Formula; Space group; Case; Method; Mean atomic volume [Å³/atom]; measured
BaPtO3 (barium platinate); #194; -; HSE06; 15.3; -
MnCo2P; I-4; -; r²SCAN; 11.3; -
ordered Rb0.5K0.5NbO3; #123; nonmagnetic calculation; r2SCANh; 12.8; -
PbSrSe2; #166; -; r2SCANh; 30.2; -
CsBa2IO6; P4/nmm; -; PBE; 18.0; -
VFe2BeB4; Pmmm; -; PBE; 8.0; -
B4S6Cl4; #1; -; r2SCAN+D4; 23.9; -
TlNbB2O6; Pmn21; -; r2SCAN+rVV10; 13.6; TlNbB2O6 (Pna21): volume = 13.69 Å³/atom (diffraction)